Calculated properties

hafnium zirconium titanium oxide HfZrTi2O8 (P2); revPBE; calculated widest DOS gap near the Fermi level E_F: 3.099 eV; calculated ε(lowest unoccupied) − ε(highest occupied): 3.099 eV
lead(II) oxide, neutral O vacancy (V_O) in a sheet, 36-atom simulation cell; DFT-HSE06; calculated widest DOS gap near the Fermi level E_F: 1.743 eV; calculated ε(lowest unoccupied) − ε(highest occupied): 1.655 eV
A-type lutetium oxide (P-3m1), Hf at the Lu position (Hf_Lu), (0001)-oriented, in-plane biaxial strain of -1.5%, 1 of 12 sites doped; DFT-PBE; calculated widest DOS gap near the Fermi level E_F: 3.936 eV; calculated ε(lowest unoccupied) − ε(highest occupied): 0.000 eV; vs measured: undoped Lu2O3 (Ia-3): band gap 5.5 eV (optical edge)
Sb2S3 (R-3m), under -0.5% of biaxial strain in the (0001) plane; r2SCAN+D4; calculated widest DOS gap near the Fermi level E_F: 0.388 eV; calculated ε(lowest unoccupied) − ε(highest occupied): 0.388 eV; vs measured: unstrained Sb2S3 (orthorhombic): band gap 1.7 eV (0 K, approximate)
GeSi5 (Imm2), Al at the Ge position (Al_Ge), sublattice concentration 1/5; DFT-PBEsol (remark: doubtful: the k-points may have missed a band edge, or a crossing of bands); calculated widest DOS gap near the Fermi level E_F: 0.486 eV; calculated ε(lowest unoccupied) − ε(highest occupied): 0.000 eV
NiO8ICl (R3), N substituting for O (site 2 of 4), 1 in 24; DFT-HSE06; calculated widest DOS gap near the Fermi level E_F: 2.482 eV; calculated ε(lowest unoccupied) − ε(highest occupied): 2.482 eV; net magnetic moment of the simulation cell (spin only): 7 μB; largest on-site spin moment: 1.725 μB
strontium aluminum arsenide Sr3AlAs3 (Cmce); HSE06@PBE; calculated widest DOS gap near the Fermi level E_F: 1.655 eV; calculated ε(lowest unoccupied) − ε(highest occupied): 1.655 eV
HfSSe (P-3m1), neutral Se vacancy (V_Se), 24-atom simulation cell; DFT-PBE (remark: doubtful: the moment doesn't fit the electron count, so bands are partly filled on this k-mesh); calculated widest DOS gap near the Fermi level E_F: 0.392 eV; calculated ε(lowest unoccupied) − ε(highest occupied): 0.000 eV